DFT results

[AM05] CuPd6 (R-3): density of electronic states g(E) within roughly 0.2 eV on either side of the Fermi level = 1.803 states/eV per atom
[HSE06] Mo3Al4 (I4/mmm), on the lattice of Fe3Al4: calculated band gap = 0.00 eV
[WC] Cu3GeMn2 (P6_3/mmc) (remark: not the ground state): ΔHf = 0.14 eV/atom
[PBEsol+DMFT] CrS2 (P-3m1): largest screened d-shell local moment in the paramagnetic phase = 2.277 μ_B, max. d-shell μ_inst = 2.783 μ_B
[r2SCAN] AlGaIn4P6 (Cm), on the lattice of In4GaAlAs6: mean nearest-neighbor separation = 2.557 Å, mean bond length between the P site and its 4 nearest neighbours = 2.583 Å
[PET-OMAD-S (machine-learned potential)] AlNbRh2 (Fm-3m) (remark: without LO-TO splitting): ω_max(Γ) = 273 1/cm
[PBEsol] Al6CuIr3 (P3m1), +2% biaxial strain in the (0001) plane: V/N = 15.8 Å^3/atom
[LDA] ordered Ba1.5Sr0.5SiO4 (Amm2): calculated smallest valence-to-conduction band gap at the same k-point = 3.457 eV
[PET-OMat-S+D3(BJ) (machine-learned potential)] AlGaSe3 (Cmc2_1), +2.4% biaxial strain in the (010) plane: V/N = 23.4 Å^3/atom
[PBEsol] La2Cu2AlInGa4 (Pmm2), -1.5% biaxial strain in the (100) plane: density of electronic states g(E) within roughly 0.2 eV on either side of the Fermi level = 0.280 states/eV per atom, E_strained − E_unstrained = 4.938 meV atom⁻¹, mean in-plane stress σ∥ (positive = tensile) = -2.795 GPa
[PBEsol] Ga2Al5Bi7 (R3m): ΔHf = 0.10 eV/atom
[PBEsol] Al2CMo4N (P-31m): V/N = 12.9 Å^3/atom
[r2SCAN] AuCu3S2 (R32), +4.5% uniaxial strain along [0001]: lattice parameter a = 6.867 Å, unit cell dimension c = 8.531 Å, theoretical density = 6.459 g/cm³, mean nearest-neighbor separation = 2.183 Å, shortest S–X distance (X in the first shell) = 2.156 Å, longest center-to-vertex distance in the S coordination polyhedron = 2.316 Å
[PET-OMat-S (machine-learned potential)] Co5CuPt2 (Cmmm): V/N = 12.3 Å^3/atom
[HSE06] AsLaSeSr (C2): V/N = 30.3 Å^3/atom
[r2SCAN] Pt6AgAu (P4/mmm), -3% biaxial strain in the (001) plane: ε⊥ (normal to the (001) plane) = 4.312 %
[PBEsol] AsBiZr2 (R-3m): V/N = 22.6 Å^3/atom
[SCAN] S2Zr (P6_3mc): calculated band gap = 1.30 eV; vs measured: S2Zr (P-3m1): band gap 1.68 eV (n-type)
[r2SCAN] NbP (I4_1md): bulk elastic modulus = 195 GPa; vs measured: bulk modulus 207 GPa (synchrotron XRD in a diamond anvil cell)
[PBEsol] LaPtAuAl2 (P4/nmm): V/N = 19.7 Å^3/atom
[r2SCAN] Br2FeI2Li (C2), +1.5% biaxial strain in the (001) plane: magnetization M = 0.00 μB/atom
[r2SCAN] Co5FePd (R3m): magnetization M = 1.73 μB/atom
[r2SCAN] Al2Hf6Pt (P-62m): R at 589 nm = 49.09 %, optical constant n at 589 nm = 3.790, k at 589 nm = 2.615, optical constant n at 193 nm = 1.618
[AM05] Al3As2B4N5 (Imm2): density of electronic states g(E) within roughly 0.4 eV on either side of the Fermi level = 0.108 states/eV per atom
[BLYP] Ga2Hf2O7 (C2/m): electron effective mass = 0.45 m_e
[LDA] Br4Si (C2/c), at 8 GPa: electron effective mass = 1.13 m_e
[PET-OMat-S (machine-learned potential)] NbRh2Zn (I4/mmm): V/N = 15.0 Å^3/atom
[LDA] CsKPdSe2 (Imm2): V/N = 27.9 Å^3/atom
[PBEsol] BePb3S4 (P-43m), on the lattice of BeCd3S4: density of electronic states g(E) within roughly 0.2 eV on either side of the Fermi level = 0.370 states/eV per atom
[r2SCAN] ordered CoGa0.75Al0.25 (R-3m), at 1.5 GPa: relative change in volume ΔV/V0 = -0.725 %
[MACE-MPA-0 (machine-learned potential)] O3Pu2 (P-3m1), +2.4% uniaxial strain along [11-20]: E_strained − E_unstrained = 2.144 meV atom⁻¹, stress along the uniaxial loading direction (positive for tension) = 1.963 GPa
[r2SCAN+rVV10+SOC] CCl3F3Ge (C2/m) (remark: doubtful): hole eff. mass (directional harmonic avg.) = 4.309 m_e